Within MACE-MPA-0 (machine-learned potential), La4O3Te3 in P2/m (remark: without LO-TO splitting) is found to have an ω_max(Γ) of 337 1/cm.
Within MACE-MPA-0 (machine-learned potential), Zn4PbS5 in I-4m2 (remark: without LO-TO splitting) is found to have an ω_max(Γ) of 295 1/cm.
Within DFT-LDA, ordered W0.5Mo0.5S2 in P-6m2 ((0001) plane strained biaxially by +1%) (remark: without LO-TO splitting) is found to have an ω_max(Γ) of 468 1/cm.
Within DFT (PBEsol), FeLiN in P6_3mc (remark: without LO-TO splitting) is found to have an ω_max(Γ) of 750 1/cm.
ordered Sn0.25Si0.75 in R3m (uniaxially strained by +1% along [11-20]) was studied in PET-OMAD-S (machine-learned potential) (remark: without LO-TO splitting), where its ω_max(Γ) equals 452 1/cm.
Within revPBE, wurtzite Si0.5Ge0.5 in P6_3mc (remark: without LO-TO splitting) is found to have an ω_max(Γ) of 395 1/cm. In the lab, Si0.5Ge0.5 (diamond-type random alloy, Fd-3m) shows a highest zone-centre phonon of 490 cm⁻¹ (film, 300 K, Raman scattering).
Within Stillinger-Weber (force field), Hg7S2Se5 in R3m (remark: without LO-TO splitting) is found to have an ω_max(Γ) of 338 1/cm.
Within DFT (PBEsol), BeCd5S3Se3 in P3m1 (remark: without LO-TO splitting) is found to have an ω_max(Γ) of 589 1/cm.
w-BN was studied in r²SCAN+D3(BJ)-ATM (remark: without LO-TO splitting), where its ω_max(Γ) equals 1148 1/cm. Experimentally, BN (hexagonal, AA' stacking, P63/mmc) has a highest zone-centre phonon of 1366 cm⁻¹ (Raman spectroscopy).
B1 HfN (cell parameters taken from HfC) was studied in DFT (PBE) (remark: without LO-TO splitting), where its ω_max(Γ) equals 416 1/cm.
Co2Mn2N in Cmmm was studied in PET-OMat-S (machine-learned potential) (remark: without LO-TO splitting), where its ω_max(Γ) equals 559 1/cm.
GaScSi2O7 in C2 was studied in MACE-MPA-0 (machine-learned potential) (remark: without LO-TO splitting), where its ω_max(Γ) equals 1086 1/cm.
ordered Hf0.5Ti0.5C in Cm was studied in PET-OMAD-S (machine-learned potential) (remark: without LO-TO splitting), where its ω_max(Γ) equals 700 1/cm.
InAlAsBi in P3m1 was studied in MACE-MPA-0 (machine-learned potential) (remark: without LO-TO splitting), where its ω_max(Γ) equals 267 1/cm.
InGaAl2Sb4 in Pm was studied in PET-OMAD-S (machine-learned potential) (remark: without LO-TO splitting), where its ω_max(Γ) equals 315 1/cm.
ZrSiO4 in F-43m (cell parameters taken from TiSiO4) was studied in DFT (PBEsol) (remark: without LO-TO splitting), where its ω_max(Γ) equals 1256 1/cm. Experimentally, unstrained ZrSiO4 (zircon, tetragonal, I41/amd) has a highest zone-centre phonon of 1008 cm⁻¹ (Raman spectroscopy).
Within DFT (PBEsol), BiTlTe2 in R-3m (remark: without LO-TO splitting) is found to have an ω_max(Γ) of 108 1/cm.
Within optB88-vdW, hexagonal TiB2 (remark: without LO-TO splitting) is found to have an ω_max(Γ) of 863 1/cm.
Within PET-OMat-S (machine-learned potential), PbAu4GeP4 in Amm2 (remark: without LO-TO splitting) is found to have an ω_max(Γ) of 502 1/cm.
Within DFT-LDA, zinc blende GaAs (remark: without LO-TO splitting) is found to have an ω_max(Γ) of 272 1/cm. Experiment gives it a highest zone-centre phonon of 269 cm⁻¹ (far-infrared ellipsometry).
Within PET-OMat-S (machine-learned potential), HgVSc in I4mm (remark: not the ground state; without LO-TO splitting) is found to have an ω_max(Γ) of 221 1/cm.
Within GFN1-xTB (tight binding), AlGa2BAs4 in P3m1 (uniaxially strained by -1.5% along [1-100]) (remark: without LO-TO splitting) is found to have an ω_max(Γ) of 598 1/cm.
Within DFT (PBEsol), anatase HfO2 (remark: without LO-TO splitting) is found to have an ω_max(Γ) of 656 1/cm. In experiments on HfO2 (P21/c), the highest zone-centre phonon is 773 cm⁻¹ (Raman scattering).
Within DFT (PBEsol), Ga6PAs2Sb3 in P3m1 (remark: without LO-TO splitting) is found to have an ω_max(Γ) of 344 1/cm.